Computed values

PET-OMat-S (machine-learned potential) gives monoclinic CoAl7 (space group C2/m) a Voigt–Reuss–Hill shear modulus of 32.02 GPa and an E_Hill of 86.39 GPa.
MACE-MPA-0 (machine-learned potential) gives tetragonal LaSn2Pb (space group P4/mmm) a Voigt–Reuss–Hill shear modulus of 22.21 GPa, an E_Hill of 58.47 GPa, an ω_max(Γ) of the simulation cell of 121.4 cm^-1, a mixing enthalpy with respect to Pm-3m LaPb3 and Pm-3m LaSn3 of 9.842 meV/atom, a Poisson's ratio from the Hill-averaged bulk and shear moduli of 0.316 and a polycrystalline longitudinal elastic wave velocity v_l of 3.129 km s⁻¹.
PET-OMAD-S+D3(BJ) (machine-learned potential) predicts that monoclinic Bi2InSb3Te9 (space group Cm) has a Voigt–Reuss–Hill shear modulus of 19.05 GPa, an E_Hill of 50.27 GPa and a Poisson's ratio from the Hill-averaged bulk and shear moduli of 0.319.
PET-OMat-S (machine-learned potential) gives monoclinic Fe4Ni (space group C2/m) a Voigt–Reuss–Hill shear modulus of 69.57 GPa and an E_Hill of 181.7 GPa.
BLYP+D3 predicts that rhombohedral ordered InSe0.5S0.5 (space group R3m) has a Voigt–Reuss–Hill shear modulus of 16.11 GPa, an E_Hill of 41.62 GPa, a c11 of 63.44 GPa, a c12 of 22.53 GPa, a c13 of 19.15 GPa and a c33 of 52.65 GPa.
MACE-MPA-0 (machine-learned potential) gives Al2InN3 (space group Cmc21) a Voigt–Reuss–Hill shear modulus of 93.14 GPa, an E_Hill of 237.0 GPa, a mixing enthalpy with respect to P63mc InN and P63mc AlN of 5.249 meV/atom, a Poisson's ratio from the Hill-averaged bulk and shear moduli of 0.272, a calculated Vickers hardness (empirical relation) of 14.06 GPa and a polycrystalline longitudinal elastic wave velocity v_l of 7.860 km s⁻¹.
MACE-MPA-0 (machine-learned potential) predicts that BaSr2Sn3O9 (space group P-3m1) has a Voigt–Reuss–Hill shear modulus of 80.03 GPa, an E_Hill of 200.9 GPa, a c11 of 242.6 GPa, a c12 of 85.43 GPa, a c13 of 83.14 GPa and a c33 of 240.9 GPa.
PET-MAD-S 1.6 (machine-learned potential) predicts that monoclinic ordered Hf0.125Zr0.875N (space group C2/m) has a Voigt–Reuss–Hill shear modulus of 130.8 GPa, an E_Hill of 324.5 GPa and a Poisson's ratio from the Hill-averaged bulk and shear moduli of 0.240.
SevenNet-0 (machine-learned potential) gives trigonal RhCo2 (space group P-3m1) a Voigt–Reuss–Hill shear modulus of 68.75 GPa, an E_Hill of 189.2 GPa, a c11 of 380.8 GPa, a c12 of 258.2 GPa, a c13 of 164.3 GPa and a c33 of 364.7 GPa.
GGA-PBE predicts that alpha-Ca (remark: doubtful: differences from other cells or methods may come from unequal k-meshes, smearings or other settings) has a Voigt–Reuss–Hill shear modulus of 8.25 GPa, an E_Hill of 21.41 GPa, a c11 of 22.39 GPa, a c12 of 15.28 GPa, a c44 of 14.34 GPa and a Poisson's ratio from the Hill-averaged bulk and shear moduli of 0.298. Measurements on it find a shear modulus of 7.85 GPa (348 K), a Young's modulus of 19.6 GPa (α (Cu type, fcc), 348 K), a C11 of 22.8 GPa (single crystal), a C12 of 16 GPa (single crystal), a C44 of 16.3 GPa (fcc, single crystal, 295 K) and a Poisson's ratio of 0.31 (polycrystal, 295 K).
PET-OMat-S+D3(BJ) (machine-learned potential) gives coloradoite (HgTe) a Voigt–Reuss–Hill shear modulus of 15.99 GPa, an E_Hill of 42.47 GPa, a c11 of 52.90 GPa, a c12 of 35.25 GPa, a c44 of 23.80 GPa and a Poisson's ratio from the Hill-averaged bulk and shear moduli of 0.328. In the lab, HgTe (F-43m) shows a shear modulus of 14.6 GPa (290 K, Hill average from single-crystal stiffnesses), a Young's modulus of 39.4 GPa (290 K, Hill average from single-crystal stiffnesses), a C11 of 54.8 GPa (zincblende, 290 K), a C12 of 36.6 GPa (cubic), a C44 of 21.16 GPa (single crystal, 290 K, ultrasonic) and a Poisson's ratio of 0.344 (isotropic average of measured elastic constants).
PET-MAD-S 1.6 (machine-learned potential) predicts that hexagonal HfNbN2 (space group P-6m2) has a Voigt–Reuss–Hill shear modulus of 181.7 GPa, an E_Hill of 434.7 GPa, a c11 of 487.3 GPa, a c12 of 138.8 GPa, a c13 of 83.46 GPa and a c33 of 557.5 GPa.
MACE-MPA-0 (machine-learned potential) predicts that monoclinic MnV3Al2B4 (space group Cm) has a Voigt–Reuss–Hill shear modulus of 145.2 GPa, an E_Hill of 361.4 GPa, an ω_max(Γ) of the simulation cell of 805.4 cm^-1, a mixing enthalpy with respect to Cmmm Mn2AlB2 and Cmmm V2AlB2 of 15.04 meV/atom, a Poisson's ratio from the Hill-averaged bulk and shear moduli of 0.244 and a polycrystalline longitudinal elastic wave velocity v_l of 9.182 km s⁻¹.
PET-OMat-S (machine-learned potential) predicts that rhombohedral In7As6Sb (space group R3m) has a Voigt–Reuss–Hill shear modulus of 23.91 GPa, an E_Hill of 61.24 GPa, a c11 of 82.61 GPa, a c12 of 30.60 GPa, a c13 of 25.78 GPa and a c33 of 89.05 GPa.
GGA-PBE predicts that trigonal Ga2AlAs2Sb (space group P3m1) (remark: doubtful) has a Voigt–Reuss–Hill shear modulus of 30.38 GPa, an E_Hill of 77.42 GPa, a c11 of 99.49 GPa, a c12 of 44.16 GPa, a c13 of 27.46 GPa and a c33 of 117.3 GPa.
GGA-PBE predicts that InGa3Sb4 (space group P-43m) has a Voigt–Reuss–Hill shear modulus of 24.15 GPa, an E_Hill of 60.85 GPa, an ω_max(Γ) of the simulation cell of 196.4 cm^-1, a mixing enthalpy with respect to F-43m InSb and F-43m GaSb of 13.02 meV/atom, a Poisson's ratio from the Hill-averaged bulk and shear moduli of 0.260 and a calculated Vickers hardness (empirical relation) of 3.646 GPa.